β-P4S3I2: theory against experiment

Volume: lab: 28.40 Å³/atom (diffraction) | calculated: r2SCAN+rVV10 27.97 Å³/atom